Computed values

Crystal & Symmetry & System & Method & Remark & Result & observed \\
\hline
ordered Sc0.25In0.75N & #221 & - & PET-OMAD-S (machine-learned potential) & - & Voigt–Reuss–Hill shear modulus 107.9 GPa; VRH Young's modulus 270.5 GPa; highest phonon frequency at q = 0 for the cell used in the calculation 506.0 cm-1; excess enthalpy over a mechanical mixture of Fm-3m ScN and Fm-3m InN 56.27 meV per atom; Poisson's ratio νH in the Hill approximation 0.254; aggregate compressional wave velocity VP 6.585 km/s & - \\
rock-salt InP & Fm-3m & - & DFT (PBEsol) & - & electronic DOS in a window of about ±0.2 eV centered on the Fermi energy 0.525 states/eV per atom; Voigt–Reuss–Hill shear modulus 38.86 GPa; VRH Young's modulus 101.2 GPa; elastic stiffness constant C11 171.3 GPa; elastic stiffness constant C12 42.21 GPa; elastic stiffness constant C44 27.31 GPa & InP (F-43m): shear modulus 34 GPa, Young's modulus 89 GPa \\
CsAu & Pm-3m & - & HSE06@PBE & - & computed Eg 1.01 eV & optical gap 2.6 eV (optical absorption) \\
ordered Hf0.5Zr0.5C & #141 & - & DFT (PBEsol) & - & computed Eg 0.00 eV & - \\
CuRh & #164 & cell parameters taken from RuRh & DFT (PBE) & - & computed Eg 0.00 eV & - \\
cubic SrF2 & Fm-3m & - & DFT (PBEsol) & - & mean atomic volume 16.0 Å^3/atom & volume 16.26 Å³/atom (diffraction) \\
N2Sr2Zn & #139 & - & PET-OMAD-S (machine-learned potential) & - & Voigt–Reuss–Hill shear modulus 37.05 GPa; VRH Young's modulus 94.56 GPa; highest phonon frequency at q = 0 for the cell used in the calculation 664.1 cm-1; Poisson's ratio νH in the Hill approximation 0.276; aggregate compressional wave velocity VP 4.987 km/s; polycrystalline transverse sound velocity 2.773 km/s & - \\
PtMg & P213 & - & DFT-LDA & - & mean atomic volume 15.4 Å^3/atom & - \\
Mg2Si & #225 & - & HSE06 hybrid DFT & - & computed Eg (direct) 2.603 eV & smallest direct gap 2.17 eV \\
B2 RhY & - & - & PET-OMAD-S (machine-learned potential) & without LO-TO splitting & highest Γ-point phonon frequency 148 cm-1 & - \\
AlBAs2 & R3m & - & HSE03 & - & computed Eg (direct) 1.133 eV & - \\
zinc-blende CdTe & #216 & - & r2SCAN meta-GGA & - & mean atomic volume 35.3 Å^3/atom & volume 34.01 Å³/atom (diffraction) \\
Cu2MoRu & #123 & - & PET-MAD-S 1.6 (machine-learned potential) & - & mean atomic volume 13.2 Å^3/atom & - \\
C & #227 & +1.6% [001] uniaxial strain & DFT (PBEsol) & without LO-TO splitting & highest Γ-point phonon frequency 1298 cm-1 & unstrained C (diamond, Fd-3m): highest zone-centre phonon 1332 cm⁻¹ (single crystal, T2g, Raman) \\
C3Hf2Zr & #71 & - & DFT (PBEsol) & - & Debye temperature from elastic constants 585.7 K & - \\
rock-salt NaCl & Fm-3m & at 2 GPa & SCAN & - & CBM effective mass 0.40 m0 & - \\